Ta<sub>3</sub>SeS<sub>3</sub> (Cm, #8) by PBE (remark: doubtful: the cell and its end members may not have kept one structure) => enthalpy of mixing ΔH<sub>mix</sub> from the C2/m end members Ta<sub>3</sub>S<sub>4</sub> and Ta<sub>3</sub>Se<sub>4</sub> 0.289 meV atom⁻¹
ordered TaAs<sub>0.5</sub>P<sub>0.5</sub>(11-20) surface (P-6m2, #187), t<sub>film</sub> = 10.0 Å by PBE => N(E) within ~0.2 eV of E<sub>F</sub> 0.549 states/eV per atom
MoGeSi (I4mm, #107) by PBEsol => N(E) within ~0.4 eV of E<sub>F</sub> 0.174 states/eV per atom
Y2C electride (R-3m), (11-20) surface, 5.4 Å film by LDA => E<sub>vac</sub> − E<sub>F</sub> 3.1 eV; vs experimental value: Y2C (R-3m): work function = 2.9 eV (polycrystal, photoelectron spectroscopy)
AgCrTe<sub>2</sub> (R3m, #160) by r2SCAN => maximum atom-resolved spin moment 3.207 μB
IrNi<sub>2</sub>Au(110) surface (Pmmm, #47), t<sub>film</sub> = 6.5 Å by MACE-MPA-0 (machine-learned potential) => surface formation energy 1.5 J/m²
beta-Sn<sub>3</sub>N<sub>4</sub>, neutral Li interstitial, N-rich limit, 28-atom supercell by PBE+D3(BJ) (remark: doubtful: it includes the strain energy of another functional's geometry) => energy of formation -1.4 eV
ZnTe (F-43m), (110) surface, 6.6 Å film by PBE => valence band maximum below the vacuum level 5.2 eV; vs experimental value: ionisation energy = 5.75 eV ((110) face)
Pb<sub>2</sub>Bi<sub>2</sub>Te<sub>5</sub>(010) surface (Cm, #8), t<sub>film</sub> = 12.7 Å by PBE => calculated min. direct gap 0.799 eV
Al (Fm-3m), (001) surface, 10.1 Å film by EAM (force field) => surface formation energy 0.9 J/m²; vs experimental value: Al (Fm-3m): mean surface energy = 1.14 J/m² (at 23-32% of melting temperature, possibly oxidized surface, void annealing)
InS (P6<sub>3</sub>/mmc, #194), ultrathin sheet, 2-layer by r2SCAN+D4 => electron affinity χ 4.5 eV
LaAgO2 (R-3m), neutral Ag-on-La antisite, 28-atom cell by PBE => average outward displacement of the defect's nearest neighbors -0.026 Å, maximum atomic displacement in the host lattice 0.572 Å
CdMg<sub>2</sub>ZnO<sub>4</sub> (Pm, #6) by PBEsol => enthalpy of formation -2.0 eV/atom
InAl<sub>5</sub>N<sub>6</sub> (P31m, #157), Zn at the Al position (site 1 of 2), 1 out of 15 by r2SCAN => length of lattice vector a 5.529 Å, c-axis length 5.090 Å, mean dopant-site bond length (CN = 4) 2.046 Å, change in average atomic volume 0.922 %
GaAl<sub>2</sub>N<sub>3</sub>(11-20) surface (P3m1, #156), t<sub>film</sub> = 6.2 Å by HSE06@PBE => electron affinity χ 3.2 eV
SnGeSi<sub>2</sub>O<sub>8</sub> (P1, #1) by PBE => electron band mass 0.71 m_0